Simulation summary

Crystal & Space group & Case & Theory & Remark & Result & measured \\
\hline
Y$_{2}$ScAlN$_{4}$ & R3m, rhombohedral & - & DFT-PBEsol & - & crystal density 5.284 g cm⁻³; mean nearest-neighbour (NN) spacing 2.268 angstrom; length of lattice vector a 3.250 angstrom; cell length c 31.52 angstrom; average nearest-neighbor distance at the 6-coordinate Al site 2.180 angstrom & - \\
In$_{3}$GaTe$_{2}$Se$_{2}$ & F222, orthorhombic & biaxially strained by +1% in the (100) plane & DFT-PBE & - & longest Te bond length in the first coordination shell 2.840 angstrom; out-of-plane strain ε$_{⊥}$ for the (100) orientation -0.418 % & - \\
marcasite-type ruthenium diphosphide & Pnnm, orthorhombic & - & PET-OMAD-S (machine-learned potential) & - & bulk elastic modulus 181 GPa & - \\
GeSiCSn & R3m, rhombohedral & - & DFT (LDA) & - & electronic DOS in a window of about ±0.2 eV centered on the Fermi energy 0.218 states/eV per atom & - \\
ordered Mg$_{0.2}$Zn$_{0.8}$S & R3m, rhombohedral & +3% biaxial strain in (0001), no Poisson relaxation & DFT-PBE & - & average electron effective mass 0.18 mₑ & - \\
fluorite-type cobalt disilicide & Fm$\bar{3}$m, cubic & - & DFT-r2SCAN & without LO-TO splitting & highest Γ-point phonon frequency 351 cm⁻¹ & - \\
LaYSb$_{2}$ & P4/mmm, tetragonal & - & DFT-PBEsol & - & V/N 31.2 Å3/atom & - \\
Ga5AlAs6 & P3m1 & +0.8% uniaxial strain along [1-100] & PET-OMAD-S (machine-learned potential) & - & strain energy 0.470 meV atom⁻¹; σ (uniaxial, tension positive) 0.810 GPa & - \\
MgO (magnesium monoxide) & Fm$\bar{3}$m, cubic & pressurized to 4.5 GPa & GW (G0W0 from PBE) & - & calculated bandgap 7.65 eV & MgO (rock salt, Fm-3m) at ambient pressure: band gap 7.7 eV \\
SnSi$_{2}$ & I4$_{1}$/amd, tetragonal & - & PW91 & - & V/N 20.3 Å3/atom & - \\
L10 iron platinum & - & - & DFT-PBEsol & - & longitudinal wave velocity of the polycrystalline aggregate 4.952 km/s; transverse elastic wave velocity in the polycrystal 2.664 km/s; Debye temperature from elastic constants 372.8 K & FePt (L1_0, P4/mmm): Debye temperature 340 K (correlated Debye model) \\
Pb2SeTe & P4mm & - & DFT-r2SCAN & - & V/N 32.7 Å3/atom & - \\
CoNiAl$_{2}$ & P4/mmm, tetragonal & pressurized to 3 GPa & PET-OMAD-S (machine-learned potential) & without LO-TO splitting & highest Γ-point phonon frequency 385 cm⁻¹ & - \\
Ag2NiSn & Pmn21 & - & DFT-PBEsol & - & length of lattice vector a 4.557 angstrom; unit-cell edge length b 4.826 angstrom; cell length c 5.862 angstrom; crystal density 10.13 g cm⁻³; mean nearest-neighbour (NN) spacing 2.745 angstrom; smallest first-neighbour distance of silver 2.738 angstrom & - \\
ZrV$_{2}$SSe$_{5}$ & P3m1, trigonal & - & DFT (LDA) & - & electronic DOS in a window of about ±0.2 eV centered on the Fermi energy 0.561 states/eV per atom; electron spin polarization in an energy window around E$_{F}$ 6.22 %; highest spin magnetic moment among all atomic sites 0.704 Bohr magnetons & - \\
LiLa4AuO8 & Cmmm & +4.5% uniaxial strain along [001] & DFT-PBE & - & calculated minimum direct band gap 1.718 eV & - \\
rock-salt BaS & Fm-3m & - & DFT-PBE & - & calculated minimum direct band gap 2.325 eV & smallest direct gap 3.94 eV (NaCl structure, 2 K, at X) \\
Fe$_{2}$CS & Pmc2$_{1}$, orthorhombic & - & PET-OMat-S (machine-learned potential) & - & V/N 10.0 Å3/atom & - \\
SrCuP & P63/mmc & - & DFT-PBEsol & doubtful & electronic DOS in a window of about ±0.2 eV centered on the Fermi energy 0.099 states/eV per atom & - \\
fcc elemental rhodium & - & - & DFT-PBE & - & bulk elastic modulus 253 GPa & bulk modulus 275 GPa (fcc) \\
Co$_{5}$AgF$_{12}$ & Cmmm, orthorhombic & - & DFT-r2SCAN & - & highest spin magnetic moment among all atomic sites 2.850 Bohr magnetons & - \\
IrCo & R$\bar{3}$m, rhombohedral & under uniaxial strain of +2.4% in the [0001] direction & DFT-PBE & - & net magnetization 0.00 Bohr magnetons per atom & - \\
SnSi5C6 & P3m1 & -1.6% biaxial strain in the (0001) plane & HSE06@PBE & - & calculated minimum direct band gap 3.255 eV & - \\
CaCdCl4 & - & sheet, +3% uniaxial strain in its plane, at right angles to a shortest lattice vector & DFT-PBE & - & strain energy 2.204 meV atom⁻¹; uniaxial membrane stress (negative in compression) 0.648 N/m & - \\
MoTl$_{6}$ & Fm$\bar{3}$m, cubic & - & DFT-PBEsol & - & E$_{form}$ 0.54 eV atom⁻¹ & - \\
CdPd$_{2}$ & Fd$\bar{3}$m, cubic & - & PET-MAD-S 1.6 (machine-learned potential) & - & V/N 17.2 Å3/atom & - \\
InGaO$_{3}$ & R3, rhombohedral & ordering with R3 symmetry, 88% of pairs unlike & DFT-PBE & - & relative energy E$_{rel}$ (reference: R$\bar{3}$ ordering) 18.50 meV atom⁻¹ & - \\
SnGeSi & Cm, monoclinic & - & DFT-r2SCAN & - & calculated minimum direct band gap 0.314 eV & - \\
defect chalcopyrite CdAl2S4 & I-4 & at 4 GPa & DFT-PBEsol & - & static ε$_{r}$ 8.2 & - \\
CdI2-type stannic selenide & - & shear strain of +5.4% between the [1$\bar{1}$00] and [0001] directions & HSE06@PBE & - & calculated bandgap 1.19 eV & unstrained SnSe2 (P-3m1): band gap 1.0 eV \\
HgCl$_{2}$ (corrosive sublimate) & Cmce, orthorhombic & - & DFT-PBEsol & - & calculated bandgap 2.69 eV & HgCl2 (Pnma): optical gap 4.45 eV (300 K, optical absorption edge) \\
ordered MgCl$_{0.5}$Br$_{1.5}$ & - & 2D sheet & DFT-PBE & - & length of lattice vector a 3.828 angstrom; unit-cell edge length b 13.22 angstrom; mean nearest-neighbour (NN) spacing 2.627 angstrom; out-of-plane distance between the outermost atoms 3.192 angstrom & - \\